Ba3LaAu4 (214) surface (space group P4/mmm, No. 123)
functional: DFT (r2SCAN)
WF: 2.44 eV

MgHgZn2S4 (space group I-42m)
functional: hybrid DFT (HSE06)
net magnetic moment μ: 0.00 μB/atom

Li8Au (space group I4/mmm, No. 139)
functional: DFT (r2SCAN)
net magnetic moment μ: 0.00 μB/atom

ScTa5C5 (space group C2/m, No. 12)
functional: r²SCAN, from the optical spectrum
free-carrier plasma energy: 3.57 eV

YC (space group Fm-3m)
functional: r²SCAN, at 300 K with vibrations
mean atomic volume at T = 300 K (r²SCAN, lattice vibrations included): 16.61 Å3/atom

Cu2HgGeSeS3 (space group Cm, No. 8)
functional: DFT (r2SCAN)
r2SCAN-BTE κl ∥ a at 300 K: 1.79 W/(m·K)
BTE-calculated b-direction phonon thermal conductivity κph at 300 K in r2SCAN: 1.62 W/(m·K)
κL,c(300 K) from DFT (r2SCAN) + phonon BTE: 1.25 W/(m·K)
phonon mean free path at 50% cumulative lattice thermal conductivity at 300 K (BTE, r2SCAN): 50.1 nm
Tr(κL)/3 of the isotopically pure material at 300 K (BTE, r2SCAN functional): 1.50 W/(m·K)
fractional four-phonon contribution to the inverse lifetime of heat-carrying phonons at 300 K from Boltzmann transport theory at the r2SCAN level: 25.8 %

Suzuki-type Na6MgCl8
functional: DFT (r2SCAN)
theoretical band-gap energy: 6.08 eV

SrPtGe (space group Pnma, No. 62)
functional: DFT (r2SCAN)
ρ_calc: 9.12 g/cm3
energy relative to the most stable decomposition products: 142 meV per atom
E_coh: 4.64 eV atom⁻¹
DOS at the Fermi level: 0.49 per eV per atom

Cd3In2S6 (space group R3, No. 146)
functional: r²SCAN+rVV10
shear modulus of elasticity: 15 GPa
elastic modulus (E): 39 GPa

KGaSb4 (space group Pnma), (101) surface
functional: r²SCAN+rVV10
surface energy per unit area: 0.58 J/m²

LiMgP (211) surface (space group P-43m, No. 215)
functional: DFT (r2SCAN)
surface energy per unit area: 0.99 J/m²

MnNiSi2 (space group P21, No. 4)
functional: DFT (r2SCAN)
shear modulus of elasticity: 110 GPa
elastic modulus (E): 276 GPa

CdI2-type TiTe2
functional: r²SCAN+D4
atomic volume: 27.7 Å3/atom
experimental value: volume 26.76 Å³/atom (diffraction)

CaPt5Si2 (space group I4/mmm, No. 139)
functional: DFT (r2SCAN)
atomic volume: 15.5 Å3/atom

MgPt8 (space group I4/mmm, No. 139)
functional: Eliashberg theory (on r²SCAN's linear response, with PBEsol's spin-orbit correction)
Sommerfeld coefficient γ (r2SCAN, SOC-corrected where applicable): 33.12 mJ/(mol K²)
superconducting transition temperature from anisotropic Eliashberg theory in r2SCAN, including any correction for spin-orbit coupling: 0.5 K
λep: 0.44
superconducting transition temperature from isotropic Eliashberg theory: 0.5 K
intrinsic London penetration depth from r²SCAN, with any correction for spin-orbit coupling: 49 nm
clean-limit coherence length (r2SCAN, with any SOC correction): 755 nm

Ca2BiScO6 (space group P21/c, No. 14)
functional: r²SCAN+rVV10
bulk modulus B: 149 GPa

LaCu3Cr4O12 (space group Im-3)
functional: PBEsol with ACBN0's U's
site-averaged ACBN0 Hubbard correction U for the p manifold of the anion with the highest electronegativity: 5.8 eV

ScAu4In (space group I-4, No. 82)
functional: DFT (r2SCAN)
ρ_calc: 13.62 g/cm3
E_coh: 3.76 eV atom⁻¹
DOS at the Fermi level: 0.151 per eV per atom

CeNiTeO6 (space group P42nm), (103) surface
functional: r²SCAN+U
surface energy per unit area: 1.19 J/m²

BaGe4O9 (space group P321, No. 150), start: r²SCAN, carriers: electrons
functional: G0W0 from r²SCAN
smallest principal electron effective mass (G₀W₀): 0.36 m0
largest principal electron effective mass (G₀W₀): 0.37 m0
assured electron density-of-states effective mass (G0W0): 0.36 m0
G0W0 Fermi surface complexity factor for electrons: 1
assured electron Fermi-surface complexity factor Nv*K* at the G₀W₀ level: 1

ZnAlPS (102) surface (space group Pmm2, No. 25)
functional: r²SCAN+rVV10
remark: may be polar
surface energy per unit area: 1.08 J/m²

ordered ZnTe0.75S0.25 (space group Pmn21, No. 31)
functional: r²SCAN, of the electrons alone, at long wavelengths
refractive index (RI): 2.683
linear birefringence: 0.029

Cs2SiP2 (space group Ibam, No. 72)
functional: hybrid DFT (HSE06)
net magnetic moment μ: 0.00 μB/atom

Ba2O(SO4) (space group C2/m, No. 12)
functional: r²SCAN0
high-frequency relative permittivity: 2.71
lowest optical phonon frequency ω_opt(Γ): 47 1/cm
highest zone-centre phonon wavenumber with the longitudinal-optical (LO) correction: 1250 1/cm